LDA predicts that pyrite-type MnTe2 (Pa-3) has an a-axis lattice constant of 6.271 Å. Measurements on it find a = 6.95 Å (C2 (pyrite type), diffraction).
HSEsol gives celestine (SrSO4) (Pnma) a high-frequency dielectric constant of 2.66.
HSE06+D3 predicts that CsTi3Bi5 (P6/mmm) has a total magnetic moment per atom of 0.03 μB/atom.
vdW-DF2 predicts that Pb3O4 (P4_2/mbc) has a volume per atom of 21.0 Å^3/atom. As measured, it has a volume of 18.20 Å³/atom (293 K, diffraction).
LDA predicts that Ba2YTaO6 (Fm-3m) has a volume per atom of 14.5 Å^3/atom.
vdW-DF3-opt2, Reuss's bound, as under hydrostatic pressure gives crednerite (CuMnO2) an incompressibility of 106 GPa. When CuMnO2 (C2/m) is measured, the bulk modulus is 116 GPa (monoclinic distorted delafossite, powder, synchrotron XRD in diamond anvil cell).
PBE+D3 predicts that TlPbI3 (Cmcm) (remark: D3 may have made this false) has a calculated bandgap energy of 2.06 eV. Experimentally, TlPbI3 (Cmcm) has a band gap of 2.3 eV (indirect).
HSE06 predicts that YAB (YAl3(BO3)4) (R32) has a stiffness matrix element C33 of 273 GPa, a stiffness matrix element C44 of 74.5 GPa and a stiffness matrix element C66 of 102 GPa. Measurements on it find a C33 of 270.9 GPa (295 K, ultrasonic pulse-echo) and a C44 of 74.9 GPa (295 K, ultrasonic pulse-echo).